Formula & Symmetry & System & measured & Method & Remark & Atomic volume [Å³ per atom] \\
\hline
CsKInBi & R3m & - & - & HSE06 & - & 45.5 \\
Sc2MnCuC & P4/mmm & - & - & r²SCAN & not the ground state; doubtful & 15.7 \\
CoTaNbSb₃ (cobalt tantalum niobium antimonide) & I2₁2₁2₁, #24 & - & - & PBEsol & - & 19.0 \\
AuS₂TaO₇ & Cmcm, #63 & - & - & MACE-MPA-0+D3(BJ) (machine-learned potential) & - & 14.6 \\
VMoNi14 & Imm2 & - & - & PET-OMat-S (machine-learned potential) & - & 11.1 \\
LaCu7O12 & Im-3 & - & - & r²SCAN & - & 9.7 \\
Al₂B₂NAs₃ & Amm2, #38 & - & - & PBEsol & - & 15.1 \\
C₄H₁₂F₄O₂Se₂Sn₂ & P1̄, #2 & - & - & MACE-MPA-0+D3(BJ) (machine-learned potential) & - & 13.3 \\
Al₄GaN₂P₃ & I4̄m2, #119 & ε_[001] = -0.5%, uniaxial & - & r²SCAN & - & 15.7 \\
BaTaRhO₆ (barium tantalum rhodium oxide) & P312, #149 & - & - & MACE-MPA-0 (machine-learned potential) & - & 16.0 \\
TaHf₂P₃ (tantalum hafnium phosphide) & Immm, #71 & under 3 GPa pressure & - & r²SCAN & - & 16.8 \\
Hf₂TiSi₂ (hafnium titanium silicide) & C2/m, #12 & - & - & r²SCAN & - & 17.4 \\
Zr-Mn-Pd compound ZrMnPd₆ & P4/mmm, #123 & - & - & MACE-MPA-0 (machine-learned potential) & - & 16.0 \\
GaIn₄PSb₄ & Imm2, #44 & - & - & r²SCAN & - & 31.9 \\
Ag2GeSSe2 & Cmc21 & +2.4% biaxial strain in the (001) plane & - & HSE06 & - & 25.4 \\
LaMnGe (lanthanum manganese germanide) & Pmmn, #59 & ↑↓↑↓ spin order & - & r²SCAN & doubtful & 22.9 \\
Ni8Al2P & Immm & +1.2% uniaxial strain along [100] & - & r²SCAN & - & 11.3 \\
Co2Pd2Ni3 & R3m & - & - & PBEsol & - & 11.8 \\
Cu-Au-Sn compound Cu₅Au₅Sn₂ & P2, #3 & under 10 GPa pressure & - & HSEsol & - & 14.6 \\
Hf2Cu2GeSiAs2 & P-4m2 & - & - & PBEsol & - & 15.7 \\
Al-Mo-Rh compound Al₅MoRh₄ & P4/mmm, #123 & - & - & r²SCAN & - & 13.6 \\
CO2 & P42/mnm & at 1 GPa & CO2 (Pa-3) at ambient pressure: volume 14.82 Å³/atom (150 K, diffraction) & LDA & - & 11.7 \\
Fr₈ZrSnTe₈ (francium zirconium tin telluride) & Amm2, #38 & - & - & PET-MAD-S 1.6 (machine-learned potential) & - & 52.5 \\
Eu-Mg compound EuMg₅ & F4̄3m, #216 & - & EuMg5 (P63/mmc): volume 28.07 Å³/atom (diffraction) & PBEsol & - & 25.6 \\
In₂GeCl₆ & P3̄m1, #164 & - & - & rev-vdW-DF2 & - & 25.8 \\
Zr₃InN₂ (zirconium indium nitride) & P6₃/mmc, #194 & - & - & r²SCAN & - & 15.6 \\
Ti-W-Al compound TiWAl₆ & C2/m, #12 & - & - & r²SCAN & - & 15.1 \\
Pt₃SSe₅ & P31m, #157 & - & - & HSE06+D3(BJ) & doubtful: it relaxed to a cell whose proportions differ from the given one's by over 8% & 18.7 \\
SnAu2SbBi2 & Cm & - & - & HSE06 & doubtful: it relaxed to a cell whose proportions differ from the given one's by over 8% & 27.8 \\
Ta4V5 & I4/mmm & - & - & HSE06 & - & 15.4 \\
Co-Ga-Al compound Co₆GaAl₅ & Cmmm, #65 & under biaxial strain of +1% in the (001) plane & - & SevenNet-0 (machine-learned potential) & - & 11.8 \\
TlSiP & R3m, #160 & - & - & PET-OMat-S (machine-learned potential) & - & 25.4 \\